Computed values

Compound	Symmetry	System	experiment	Method	Remark	Result
In3GaSe3S	Cm, no. 8	-	-	r2SCAN+D4	doubtful: it includes the strain energy of another functional's geometry	formation energy -0.67 eV/atom
indium monoselenide	R3m, no. 160	nanosheet, 3-layer stack	bulk InSe (rhombohedral, R3m): smallest direct gap = 1.35 eV	r2SCAN meta-GGA	-	theoretical smallest direct gap 1.252 eV
Ga3AlIn2N6	P31m, no. 157	-	-	DFT (PBEsol)	-	volume 12.4 Å³/atom
(100)-oriented YSc2InN4 surface	I-4m2, no. 119	slab thickness = 11.6 Å	-	DFT-LDA	-	electron affinity 2.86 eV
(010)-oriented HfTaNbC3 surface	Imm2, no. 44	slab thickness = 9.0 Å	-	WC	-	work function 3.44 eV
Ta2AsP	Imm2	neutral As vacancy, 36-atom cell, from the pure elements	-	SevenNet-0 (machine-learned potential)	-	formation energy 2.30 eV
(0001)-oriented beta-silicon nitride surface	-	slab thickness = 7.3 Å	Si3N4 (amorphous): electron affinity = 2 eV	DFT-LDA	-	electron affinity 4.19 eV
aluminum tantalate	Cmmm, no. 65	-	-	mBJ	-	hole mass (harmonic mean over directions) 1.892 m_e
(11-20)-oriented ScAlP2 surface	P3m1, no. 156	slab thickness = 6.0 Å	-	DFT (PBEsol)	-	mean distance to the nearest neighbour 2.377 Å; distance between the film's outermost nuclei 4.409 Å; shortest distance between two atoms 2.302 Å
(010)-oriented ordered Ga1.5Al0.5S3 surface	Cm, no. 8	slab thickness = 7.3 Å	-	DFT (PBE)	-	mean distance to the nearest neighbour 2.258 Å; distance between the film's outermost nuclei 6.135 Å; shortest distance between two atoms 2.190 Å
(001)-oriented zirconium disulfide surface	P21/c, no. 14	slab thickness = 9.3 Å	-	DFT (PBE)	doubtful: it includes the strain energy of another functional's geometry	surface energy 0.81 J/m2
(110)-oriented CsRbSnBr6 surface	F-43m, no. 216	slab thickness = 15.7 Å	-	DFT (PBE)	-	electron affinity 5.14 eV
t-hafnia	-	-	HfO2 (phase not stated): formation enthalpy = -1136 kJ/mol	DFT (PBE)	doubtful: it includes the strain energy of another functional's geometry	formation energy -3.51 eV/atom
ordered Sn0.5Ge0.5Se	P21/m, no. 11	nanosheet, 2-layer stack	-	DFT (PBEsol)	-	ionization energy 4.80 eV
(11-20)-oriented α-lithium gallate surface	-	slab thickness = 4.3 Å	bulk LiGaO2 (orthorhombic, Pna21): band gap = 5.6 eV	HSE06@PBE	-	theoretical smallest direct gap 3.799 eV
ordered Zr0.5Ti0.5S2	Pmmn, no. 59	Fe substituting for Ti (FeTi), 1 of 4 replaced	-	DFT (PBE)	-	lattice constant a 3.541 Å; lattice constant b 4.988 Å; lattice constant c 17.17 Å; mean distance from the doped site to its 6 nearest neighbours 2.402 Å; change in volume per atom -0.917 %
molybdenum ditelluride	P21/m, no. 11	-	MoTe2 (P63/mmc): volume = 24.96 Å³/atom (diffraction)	PBE+D3(BJ)	-	volume 24.0 Å³/atom
β-Sn3N4	P63/m	(0001) surface, 6.9 Å film	-	r2SCAN meta-GGA	-	electron affinity 5.44 eV
InGa5Al2P6Sb2	Fmm2, no. 42	-	-	PET-OMat-S (machine-learned potential)	-	bulk modulus 64 GPa
Sn2Ge2S4TeSe3	-	nanosheet	-	PBE+D3(BJ)	doubtful	work function 5.24 eV
Y2ScInN4	R3m, no. 160	-	-	DFT-LDA	doubtful: it includes the strain energy of another functional's geometry	formation energy -1.83 eV/atom
InGa2Al2As5	Cm	(010) surface, 8.2 Å film	-	DFT-LDA	-	ionization energy 5.19 eV
(101)-oriented θ-Al2Cu surface	I4/mcm, no. 140	slab thickness = 3.8 Å	-	DFT-LDA	-	work function 4.64 eV
Sc3In5BAl3N12	P31m	-	-	DFT (PBEsol)	-	formation energy -0.75 eV/atom
(11-20)-oriented Fe5Ni surface	R-3m, no. 166	slab thickness = 7.8 Å	-	MACE-MPA-0 (machine-learned potential)	-	surface energy 0.63 J/m2
(11-20)-oriented ordered AlP0.5As0.5 surface	R3m, no. 160	slab thickness = 17.8 Å	-	HSE06 hybrid DFT	-	electron affinity 4.28 eV
(10-10)-oriented PdNi2 surface	P-3m1, no. 164	slab thickness = 6.9 Å	-	MEAM (force field)	-	surface energy 1.64 J/m2
(11-20)-oriented BaAu2 surface	P6/mmm, no. 191	slab thickness = 12.0 Å	-	DFT (PBEsol)	-	theoretical band gap 0.00 eV
ordered Al0.5Ga0.5Sb	P-4m2, no. 115	-	-	DFT (PBEsol)	-	volume 29.0 Å³/atom
PtPdSi2	Pmn21	(010) surface, 11.1 Å film	-	vdW-DF	-	surface energy 1.39 J/m2
Al4Se3S	P3m1	Zn substituting for Al (site 2 of 4), 1 in 16	-	vdW-DF-cx	doubtful	net spin moment of the cell 0.000 μB; largest spin moment on one atom 0.000 μB
ordered AlSe0.5S0.5	P-6m2, no. 187	neutral vacancy on the Al sublattice (VAl) (next to 1 Al and 3 Se), 32-atom supercell	-	DFT-LDA	doubtful: the moment doesn't fit the electron count, so bands are partly filled on this k-mesh	net spin moment of the cell 0.556 μB; largest spin moment on one atom 0.021 μB